DFT results

Within DFT (LDA), TaMo4 (I4/m, #87) is found to have a V/N of 16 Å³ per atom.
Within DFT (PBEsol), ordered Hf0.5Ti0.5Si (Pmc21, #26) is found to have a V/N of 16 Å³ per atom.
Within DFT (PBE), cubic disodium sulfide is found to have a V/N of 24 Å³ per atom. When it is measured, the volume is 23.39 Å³/atom (diffraction).
ordered Mg1.5Cd0.5H3F (Amm2, #38) was studied in DFT (PBEsol), where its V/N equals 11 Å³ per atom.
LiY3S3TeSe (P-6) was studied in DFT (PBE), where its V/N equals 37 Å³ per atom.
Within DFT (PBEsol), CdZn3O4 (Amm2) is found to have a V/N of 13 Å³ per atom.
Sc3CoC4 (Immm, #71) was studied in PET-OMat-S (machine-learned potential), where its V/N equals 11 Å³ per atom. Experimentally, Sc3CoC4 (Immm) has a volume of 11.11 Å³/atom (293 K, diffraction).
TaWMo (P3m1) was studied in EAM (force field), where its V/N equals 16 Å³ per atom.
Na4CrSO8 (Amm2, #38) was studied in DFT (PBEsol), where its V/N equals 13 Å³ per atom.
NaLi5CdCl8 (Immm) was studied in SevenNet-0+D3(BJ) (machine-learned potential), where its V/N equals 19 Å³ per atom.
ordered MgCd0.5Zn0.5SO (Pm, #6) was studied in revTPSS, where its V/N equals 17 Å³ per atom.
Within PET-MAD-S 1.6 (machine-learned potential), Ga4Al2Sb3N3 (Pm) is found to have a V/N of 19 Å³ per atom.
AlAg (P4/mmm) was studied in DFT (PBE), where its V/N equals 17 Å³ per atom. When AlAg (R-3m) is measured, the volume is 17.18 Å³/atom (diffraction).
Al3BiO6 (R3, #146) was studied in DFT (PBEsol), where its V/N equals 10 Å³ per atom.
InBP2 (R3m, #160) was studied in DFT (PBEsol), where its V/N equals 18 Å³ per atom.
wolframite-type scandium tantalate (P2/c, #13) was studied in DFT (PBEsol), where its V/N equals 12 Å³ per atom.
Within DFT (PBEsol), CoPd (P-6m2, #187) is found to have a V/N of 13 Å³ per atom.
Within PBE+D3(BJ), titanium(IV) sulfide (P-3m1, #164) is found to have a V/N of 18 Å³ per atom. In the lab, TiS2 (P-3m1) shows a volume of 18.96 Å³/atom (diffraction).
Within PBE+D3(BJ), YCBr (C2/m, #12) is found to have a V/N of 21 Å³ per atom.
rhombohedral bismuth was studied in MACE-MPA-0 (machine-learned potential), where its V/N equals 37 Å³ per atom. In experiments on it, the volume is 35.38 Å³/atom (diffraction).
Within PET-OMat-S (machine-learned potential), ordered Hf0.5Zr0.25Ti0.25O2 (C222, #21) is found to have a V/N of 14 Å³ per atom.
Within DFT (r2SCAN), ordered Si0.125Ge0.875 (P-43m, #215) is found to have a V/N of 22 Å³ per atom.
Within DFT (PBEsol), TiTa6 (R-3) is found to have a V/N of 17 Å³ per atom.
ZrTiSi4 (Amm2) was studied in DFT (PBEsol), where its V/N equals 15 Å³ per atom.
NaMgP (Cmc21, #36) was studied in DFT (r2SCAN), where its V/N equals 25 Å³ per atom.
NbWMo2S8 (P-6m2) was studied in DFT (LDA), where its V/N equals 17 Å³ per atom.
Within DFT (LDA), titania(B) (C2/m, #12) is found to have a V/N of 12 Å³ per atom. In the lab, TiO2 (P42/mnm) shows a volume of 10.41 Å³/atom (diffraction).
Within DFT (PBEsol), Ta3CN2 (Imm2, #44) is found to have a V/N of 11 Å³ per atom.
Within PET-MAD-S 1.6 (machine-learned potential), MgPbF4 (P4/mmm, #123) is found to have a V/N of 13 Å³ per atom.
Within PET-OMat-S (machine-learned potential), cubic cadmium(II) sulfide (F-43m, #216) is found to have a V/N of 26 Å³ per atom. Experimentally, it has a volume of 24.81 Å³/atom (diffraction).
Cd3F2Br4 (I4/mmm, #139) was studied in DFT (LDA), where its V/N equals 29 Å³ per atom.
Within DFT (PBEsol), Ga2AlBP4 (Pm, #6) is found to have a V/N of 18 Å³ per atom.